Simulation summary

crystal & space group & case & method & volume [Å³ per atom] & experiment \\
\hline
orthorhombic zinc silicon nitride & - & (010) in-plane biaxial strain of +2.4% & DFT-r2SCAN & 10.6 & - \\
Ga$_6$AlSb$_7$ & #44 & at a pressure of 6 GPa & DFT (LDA) & 25.5 & - \\
Al & Fm-3m & -1% uniaxial strain along [111] & EAM (force field) & 16.3 & unstrained Al (Fm-3m): volume 16.60 Å³/atom (diffraction) \\
HfZrCN & #156 & - & r2SCAN+rVV10 & 12.2 & - \\
paraguanajuatite (bismuth selenide) & - & - & PET-OMat-S+D3(BJ) (machine-learned potential) & 28.4 & volume 28.38 Å³/atom (diffraction) \\
willemite-II Si3N4 & I-43d & - & DFT-PBEsol & 9.6 & Si3N4 (P63/m): volume 10.40 Å³/atom (295 K, diffraction) \\
Nb2FeCo3 & P63/mmc & - & PET-OMat-S (machine-learned potential) & 12.8 & - \\
AgCuBr$_2$ & #160 & - & revPBE & 29.0 & - \\
InGa3Te2Se2 & P3m1 & -0.8% biaxial strain in the (0001) plane & vdW-DF-cx & 28.6 & - \\
LiSb$_3$S$_8$ & #14 & at a pressure of 3 GPa & PET-OMat-S (machine-learned potential) & 21.5 & - \\
Cs$_2$LiLaF$_6$ & #225 & - & DFT (LDA) & 16.5 & - \\
CdPbTe$_2$ & #160 & - & PET-OMat-S (machine-learned potential) & 42.1 & - \\
perovskite cesium cadmium fluoride & - & - & DFT-r2SCAN & 18.1 & - \\
lanthanum aluminate (LaAlO$_3$) & #140 & - & vdW-DF & 11.5 & LaAlO3 (Pm-3m): volume 11.11 Å³/atom (diffraction) \\
ScPdSn & #216 & - & DFT (LDA) & 20.5 & - \\
BaSnO$_2$S & #123 & at a pressure of 2.5 GPa & DFT-PBEsol & 17.4 & - \\